Calculated properties

formula & space group & system & measured & theory & volume [A^3/atom] \\
\hline
In3ScO6 & R-3 & - & - & DFT (PBEsol) & 12.9 \\
PtTaGe & P21/m, no. 11 & - & - & DFT-LDA & 15.7 \\
ordered TiS0.5Se1.5 & P2/m, no. 10 & - & - & rVV10 & 22.1 \\
CrPbF6 & I4/m, no. 87 & - & - & DFT (r2SCAN) & 18.0 \\
OsCuBa2O6 & I4/m, no. 87 & (001) in-plane biaxial strain of -4.5% & - & SevenNet-l3i5 (machine-learned potential) & 14.2 \\
pyrophyllite dehydroxylate (Al2Si4O11) & - & - & volume 13.02 Å³/atom (diffraction) & SevenNet-l3i5+D3(BJ) (machine-learned potential) & 13.1 \\
AgCuNi8 & P4/m, no. 83 & - & - & MACE-MPA-0 (machine-learned potential) & 11.7 \\
Sc2In & I4/mmm & - & - & MACE-MPA-0 (machine-learned potential) & 23.8 \\
BiSr2SbO4BrCl & Pm, no. 6 & under an applied pressure of 4 GPa & - & DFT (r2SCAN) & 20.4 \\
Bi2Pb5OSe & P4/mmm, no. 123 & - & - & DFT (r2SCAN) & 30.1 \\
GaZnCuIr & I-4m2, no. 119 & (001) in-plane biaxial strain of -1.2% & - & PET-OMat-S (machine-learned potential) & 13.7 \\
PtLaCd2 & Cmcm, no. 63 & - & - & PET-MAD-S 1.6 (machine-learned potential) & 23.2 \\
C16H4F6As2S2 & P-1, no. 2 & - & - & r2SCAN+D3(BJ) & 12.5 \\
Fe2AgGa3 & P4/mmm & spins alternating (110) planes & - & hybrid DFT (HSE06) & 15.0 \\
Ni7Si & P-6m2, no. 187 & - & - & DFT-LDA & 10.1 \\
CoRu7Mo2 & P3m1, no. 156 & - & - & DFT (r2SCAN) & 13.7 \\
Al3Ga3N5As & Pmm2, no. 25 & - & - & DFT (PBEsol) & 12.4 \\
Al4NiPt2 & R-3m, no. 166 & - & - & DFT (r2SCAN) & 14.8 \\
Ag3Pt4Ir & P3m1, no. 156 & (0001) in-plane biaxial strain of +1% & - & PET-OMat-S (machine-learned potential) & 16.3 \\
Si5Ge6C & P3m1, no. 156 & -0.75% uniaxial deformation along [0001] & - & GFN1-xTB (tight binding) & 21.4 \\
Cu2Ni9Fe & P4/mmm, no. 123 & - & - & EAM (force field) & 11.1 \\
HgBr & I4/mmm, no. 139 & - & volume 30.00 Å³/atom (diffraction) & HSE06+D3 & 31.9 \\
Ir5RhCo10 & C222 & - & - & DFT (PBEsol) & 11.7 \\
Ga3InSbAs3 & P1, no. 1 & - & - & DFT (r2SCAN) & 25.6 \\